Computed values

AlW2Ti (Imm2) by HSE -> calculated band gap 0.00 eV
Cl2 Cu1 K1 (I-42d, No. 122) by HSE12+SOC -> calculated band gap 3.52 eV
Cr1 N2 (P-6m2, No. 187) by B3PW91 -> calculated band gap 1.28 eV
RbGaGeBrCl5 (P1) by GGA-PBEsol -> calculated band gap 2.65 eV
δ′-NbN, -0.75% uniaxial strain along [1-100] by LDA -> calculated band gap 0.00 eV [expt.: unstrained NbN (δ, cubic, Fm-3m): band gap 0 eV (a metal, no gap)]
chalcopyrite CuAlS2 (I-42d) by LDA -> calculated band gap 1.81 eV [expt.: band gap 3.5 eV (chalcopyrite)]
Ca2 Li1 P1 Se1 (P4/mmm, No. 123), -3% biaxial strain in the (001) plane by GW (G₀W₀@r2SCAN) -> calculated band gap 2.61 eV
Pt1 S4 Ti1 (P-3m1, No. 164), on the lattice of TiPtSe4 by optB88-vdW -> calculated band gap 0.30 eV
S7 Se1 Ti2 W2 (P3m1, No. 156), -1.5% biaxial strain in the (0001) plane by HSE06+D3(BJ) -> calculated band gap 0.00 eV
Al4 Cu1 Rh2 (P4/mmm, No. 123) by OFR2 -> calculated band gap 0.00 eV
Ag2 Hg1 S1 Sn1 Te3 (Cm, No. 8), at 2 GPa by SG4 (remark: doubtful: the gap is so narrow that the bands may be crossed or inverted) -> calculated band gap 0.11 eV
La4S2TeSeH4 (C2/m), +0.75% biaxial strain in the (010) plane by DSH+SOC -> calculated band gap 2.89 eV
Sb2S3 (P21/m), on the lattice of Sb2Se3 by HISS -> calculated band gap 1.52 eV [expt.: unstrained Sb2S3 (antimonite, Pnma): band gap 1.7 eV]
In1 N3 Sc2 (P-3m1, No. 164) by HSE -> calculated band gap 2.11 eV
Al8 Ni1 Rh3 (Pm-3m, No. 221) by GGA-PBEsol -> calculated band gap 0.00 eV
Sr2CdI6 (P-31m) by r2SCAN+D4 -> calculated band gap 2.91 eV
Cu1 In1 Ni2 (I4/mmm, No. 139) by HSE -> calculated band gap 0.00 eV
Ba2 Ge1 O6 Ti1 (Fm-3m, No. 225), on the lattice of Sr2TiGeO6 by GGA-PBEsol -> calculated band gap 3.01 eV
Cu1 Ga1 Mg4 (I422, No. 97), -1.5% biaxial strain in the (100) plane by LDA -> calculated band gap 0.00 eV
Al2Tl2SSe3 (P3m1), -3% biaxial strain in the (0001) plane by evGW0@r2SCAN -> calculated band gap 0.42 eV
NaY2AgSe4 (P2/m) by LDA -> calculated band gap 1.47 eV
FePtPdNi5 (P4/mmm) by HSE -> calculated band gap 0.00 eV
Ag5 Cu2 (C2/m, No. 12), on the lattice of Pt2Ag5 by HSE -> calculated band gap 0.00 eV
ordered In2S0.5Se0.5 (C2/m, No. 12), +2% biaxial strain in the (001) plane, other dimensions held by HSE -> calculated band gap 0.00 eV
B2 Ni1 Y1 (Amm2, No. 38), at 4 GPa by r2SCAN+rVV10+SOC -> calculated band gap 0.00 eV
Al2 Ba3 Mo1 O9 (P-3m1, No. 164), at 6 GPa by HSE -> calculated band gap 3.11 eV
Mg2 N3 P1 (Cmc21, No. 36), +2% biaxial strain in the (100) plane by HSE -> calculated band gap 4.86 eV [expt.: unstrained Mg2 N3 P1 (Cmc21): band gap 5.3 eV (powder, N K-edge X-ray emission and absorption spectroscopy)]
La1 Li1 O2 (R-3m, No. 166) by r²SCAN -> calculated band gap 3.60 eV
Co1 Ta2 W1 (Fm-3m, No. 225) by HSE -> calculated band gap 0.00 eV
Al3 Pt2 (I4/mmm, No. 139), on the lattice of Co2Al3 by HSE -> calculated band gap 0.00 eV
Cd3 Se7 Zn4 (R3m, No. 160), -1% biaxial strain in the (0001) plane by GW (G₀W₀@r2SCAN) -> calculated band gap 1.73 eV
O1-NiO2, +3% shear strain between [11-20] and [0001] by HSE06+D3 -> calculated band gap 2.65 eV